## delafossite ScCuO2 (space group R-3m), +1.5% biaxial strain in the (0001) plane
QSGW results
calculated minimum vertical band gap: 4.881 eV
experimental value: unstrained ScCuO2 (3-layer polytype, R-3m): optical gap = 3.88 eV (powder, UV-vis absorption spectra)

## C6H4N2Se (space group P21/c), under an applied pressure of 6 GPa
DD-RSH-CAM results
calculated minimum vertical band gap: 4.809 eV

## C3H9In (space group P42/n), at 3 GPa
vdW-DF-cx results
calculated minimum vertical band gap: 3.800 eV

## BiNbO4 (space group P2/c)
vdW-DF2 results
calculated minimum vertical band gap: 2.230 eV
experimental value: BiNbO4 (P-1): optical gap = 3.36 eV (at an unstated temperature, by diffuse reflectance, on a polycrystal)

## Al4As8Ga3In (space group C2), under an applied pressure of 4.5 GPa
revTPSS results
calculated minimum vertical band gap: 1.099 eV

## AlAs6Be2GaSi2 (space group P1)
M05 results
calculated minimum vertical band gap: 2.617 eV

## C6H6N2O2 (space group Pna21), under an applied pressure of 2 GPa
HSE06+D3 results
calculated minimum vertical band gap: 3.802 eV

## MgHgS2 (space group Pmc21)
DD-RSH-CAM results
calculated minimum vertical band gap: 2.615 eV